1. ordered Sn$_{0.375}$Si$_{0.625}$C (P3m1): OFR2 (remark: doubtful: it includes the strain energy of another functional's geometry) formation energy per atom 0.6 eV atom⁻¹
2. MoSe$_6$VW (P3m1): HSE06 largest local magnetic moment (spin contribution) 1.279 Bohr magnetons
3. CZTS (I$\bar{4}$2m): HSE03 calculated E$_g$^dir 1.101 eV
4. Nb4CoPt3Al4 (Pm): PET-OMAD-S (machine-learned potential) mean atomic volume 15 Å³ per atom
5. wolframite-type gallium tantalate, -1% biaxial strain in the (010) plane: DD-RSH-CAM calculated electronic band gap 6.5 eV [measured: unstrained GaTaO4 (P2/c): band gap 4.61 eV (powder, diffuse reflectance)]
6. PbHOBr (P63mc): PBEsol formation energy per atom -1.1 eV atom⁻¹
7. Nb3VN5 (Cm): MACE-MPA-0 (machine-learned potential) formation energy per atom -0.9 eV atom⁻¹
8. Ag$_2$CdGeSeTe$_3$ (P1): r2SCAN (remark: doubtful: the gap is so narrow that the bands may be crossed or inverted) calculated electronic band gap 0.1 eV
9. Al$_3$LaMg$_4$ (P4/mmm): HSE06 mean atomic volume 24 Å³ per atom
10. C30H36Br2N2O4 (P-1), at 0.5 GPa: optB88-vdW conduction-band effective mass 3.78 m_e
11. BrCa$_2$H$_3$ (P$\bar{3}$m1), +1.6% uniaxial strain along [0001]: HSE06+BSE refractive index at λ = 589 nm from the Bethe–Salpeter equation 2.403
12. Co$_4$IrZr (F$\bar{4}$3m): HSE06 density of electronic states g(E) within roughly 0.2 eV on either side of the Fermi level 0.578 states/eV per atom, near-E$_F$ spin polarization -18.59 %, largest local magnetic moment (spin contribution) 2.141 Bohr magnetons
13. MoS3 (Pnma), +1.2% biaxial strain in the (001) plane: rev-vdW-DF2 mean atomic volume 24 Å³ per atom
14. Ba2Se3 (P-1): r²SCANh calculated E$_g$^dir 2.212 eV
15. Ag$_2$GaInO$_4$ (P$\bar{3}$m1): PBEsol strong-absorption onset (α = 10 μm⁻¹) 2.942 eV, R(589 nm) 21.77 %, refractive index at 589 nm 2.749, imaginary part of the refractive index at 589 nm 0.033, refractive index at 193 nm 1.445, imaginary part of the refractive index at 193 nm 0.883
16. Ca$_3$In$_2$O$_6$ (I4/mmm): vdW-DF-cx calculated electronic band gap 1.1 eV
17. Ag2Fe3Ge (R-3m): WC (remark: not the ground state) magnetic moment 1.2 μB per atom
18. AgAuBr$_4$ (C2/m): HSE06+BSE binding energy of the first direct exciton 0.345 eV, spectral position of the lowest-energy bright exciton 1.204 eV, strong-absorption onset (α = 10 μm⁻¹) 1.059 eV
19. Al$_4$Ir$_2$Rh (R$\bar{3}$m): PET-OMat-S (machine-learned potential) single-crystal elastic constant C44 65.10 GPa, polycrystalline Poisson's ratio ν (Hill average) 0.313, polycrystalline longitudinal sound velocity 5.347 km/s, transverse wave speed c$_T$ in a polycrystalline solid 2.791 km/s, Debye temperature (elastic) 376.3 K
20. Co$_2$La$_6$Ni (P$\bar{3}$1m): SevenNet-0 (machine-learned potential) (remark: doubtful: it relaxed to a cell whose proportions differ from the given one's by over 8%) formation energy per atom -0.1 eV atom⁻¹
21. Ga4B3As7 (R3): r2SCAN mean atomic volume 18 Å³ per atom
22. BiKO$_6$Ti$_2$ (R3): MVS strong-absorption onset (α = 10 μm⁻¹) 3.588 eV, R(589 nm) 18.18 %, refractive index at 589 nm 2.486, imaginary part of the refractive index at 589 nm 0.000, refractive index at 193 nm 2.220, imaginary part of the refractive index at 193 nm 1.354
23. LaLiSSrTe$_2$ (Cmcm): r2SCAN conduction-band effective mass 0.48 m_e
24. CdPt$_6$Sc (P4/mmm), on the lattice of ScPt6Zn: SevenNet-l3i5 (machine-learned potential) bulk modulus 237 GPa
25. In7Te (Fm-3m), +1.6% uniaxial strain along [111]: HSE06 (remark: doubtful) density of electronic states g(E) within roughly 0.2 eV on either side of the Fermi level 0.395 states/eV per atom
26. B$_4$BaNb (P6/mmm): RPA@r²SCAN (remark: doubtful: it includes the strain energy of another functional's geometry) formation energy per atom -0.3 eV atom⁻¹
27. Ag$_2$AlGaS$_4$ (I$\bar{4}$2m): MACE-MPA-0 (machine-learned potential) bulk modulus 61 GPa
28. CsHgN3O6 (R3): TASK conduction-band effective mass 0.38 m_e
29. CGaTi$_3$ (Pm$\bar{3}$m): HSE06 formation energy per atom -0.7 eV atom⁻¹
30. Co$_5$NbTi$_4$ (P4/mmm), at 4 GPa: rMS-RPBEl near-E$_F$ spin polarization 30.41 %
31. Cu$_7$Ru$_2$ (Immm): r2SCAN Debye temperature (elastic) 403.0 K
32. B$_2$PuRu$_3$ (P6/mmm): MACE-MPA-0 (machine-learned potential) single-crystal elastic constant C44 80.69 GPa, polycrystalline Poisson's ratio ν (Hill average) 0.322, polycrystalline longitudinal sound velocity 5.004 km/s, transverse wave speed c$_T$ in a polycrystalline solid 2.565 km/s, Debye temperature (elastic) 360.2 K